First-principles data

rev-vdW-DF2 run on CdCl2-type NiI2 finished: lattice parameter along the a axis = 3.921 Å, c-axis lattice parameter = 18.94 Å, mass density = 6.172 g/cm³, average nearest-neighbour interatomic distance = 2.719 Å [observed: a = 3.9 Å (rhombohedral layered, hexagonal setting, XRD), density = 5.83 g/cm³ (hexagonal)]
PBEsol run on Hf2ZrNbN4 (hafnium zirconium niobium nitride) (No. 65) (remark: without LO-TO splitting) finished: highest optical phonon frequency at Γ = 541 cm⁻¹
PBE run on Ti4Pt3PdSi8 (titanium platinum palladium silicide) (No. 6) finished: mean distance between the palladium site and the 6 closest atoms = 2.499 Å
MACE-MPA-0 (machine-learned potential) run on In3P2As (No. 156) finished: lowest Γ-point phonon frequency excluding acoustic modes (imaginary reported as negative) = 46.66 cm⁻¹
LDA run on β-Mg2P2O7 (C2/m) finished: hole effective mass m_h* harmonically averaged over directions = 2.121 m_e
PBEsol run on WSSe, 2D sheet, biaxially strained in plane by -1.2% (remark: doubtful) finished: valence band maximum below the vacuum level = 5.7 eV
PBEsol run on In2GaAlN4 (indium gallium aluminum nitride) (No. 6) finished: atomic volume = 13 Å3/atom
PET-OMAD-S (machine-learned potential) run on Sc2InAlN4 (scandium indium aluminum nitride) (No. 123), cell parameters taken from Sc2GaAlN4 finished: bulk elastic modulus = 247 GPa
SevenNet-l3i5 (machine-learned potential) run on Ta2MoN3 (tantalum molybdenum nitride) (No. 187) finished: lowest Γ-point phonon frequency excluding acoustic modes (imaginary reported as negative) = 83.81 cm⁻¹
PBE run on ordered Sn0.5Ge0.5N (No. 46), ε_biax = +0.5% in the (001) plane (remark: doubtful: the differences between the cells may be largely numerical noise or rounding) finished: conduction-band effective mass = 0.28 m_e
PBEsol run on willemite-II Si3N4 (I-43d), -1.5% biaxial strain in the (001) plane (remark: without LO-TO splitting) finished: highest optical phonon frequency at Γ = 936 cm⁻¹ [observed: unstrained Si3N4 (beta, P63/m): highest zone-centre phonon = 1045 cm⁻¹ (ceramic, 300 K, micro-Raman)]
LDA run on ZrO2 (P42/nmc), +2% uniaxial strain along [110] (remark: doubtful) finished: hole effective mass m_h* harmonically averaged over directions = 1.403 m_e
PBE run on TaWC (tantalum tungsten carbide) (No. 156) finished: electronic DOS in a window of about ±0.2 eV centered on the Fermi energy = 0.337 states/eV per atom, ⟨v_F⟩ = 6.568 10⁵ m/s
PBE+D3(BJ) run on CrBr2 (P-1), -1% biaxial strain in the (001) plane finished: net magnetization = 0.0 Bohr magnetons per atom
MACE-MPA-0 (machine-learned potential) run on HfSn2SiO8 (No. 65), ε_biax = +3% in the (001) plane finished: atomic volume = 12 Å3/atom
SevenNet-0 (machine-learned potential) run on MgAl2O4 (Imma) finished: atomic volume = 10 Å3/atom [observed: MgAl2O4 (Fd-3m): volume = 9.42 Å³/atom (diffraction)]